Calculated properties

| compound | symmetry | system | observed | functional | remark | result |
|---|---|---|---|---|---|---|
| Pt7Hf | No. 139 | (100) facet, 5.9 Å thick | - | r²SCAN | - | surface energy 2.22 J/m2 |
| Al3Ga2InP6 | No. 156 | Al_In⁰, pure-element reservoirs, 48-atom supercell | - | r²SCAN | - | defect formation energy -1.01 eV |
| Zn3RuLa2 | No. 166 | V_Ru⁰, pure-element reservoirs, 24-atom supercell | - | PET-OMAD-S (machine-learned potential) | - | defect formation energy 0.86 eV |
| WMnFeAl | F-43m | (110) surface, 6.2 Å film | - | HSE | - | net moment 1.18 μB/atom |
| Pt2La2Ge3 | No. 11 | Ga_Ge (3-fold site), 1-in-12 replacement | - | PET-OMat-S (machine-learned potential) | - | substitution energy 0.11 eV |
| CaYIr | F-43m | (110) surface, 16.6 Å film | - | GGA-PBEsol | - | surface energy 0.99 J/m2 |
| indium antimonide-IV | No. 63 | - | - | SOGGA | - | density of states within about 0.4 eV of the Fermi level 0.364 states/eV per atom |
| RbCsTe | No. 129 | V_Rb⁰, simulation box of 24 atoms | - | RS-DDH | doubtful: the k-mesh, or the interpolation on it, may be too coarse | computed widest gap near the Fermi level 2.534 eV; computed gap between filled and empty levels 0.891 eV |
| CuAg9 | No. 123 | (110) facet, 8.1 Å thick | - | r²SCAN | - | work function 4.22 eV |
| mcbirneyite (copper(II) orthovanadate) | - | - | band gap 2.18 eV (powder, diffuse reflectance) | M06-SX | - | computed widest gap near the Fermi level 3.657 eV; computed gap between filled and empty levels 3.657 eV; largest spin moment on one atom 0.780 μB |
| SnIn2S | No. 122 | (110) facet, 8.8 Å thick | - | r²SCAN+D3(BJ)-ATM | - | computed smallest direct gap 0.946 eV |
| TiBa2Se4 | No. 139 | (100) facet, 9.8 Å thick | - | GGA-PBEsol | - | surface energy 0.41 J/m2 |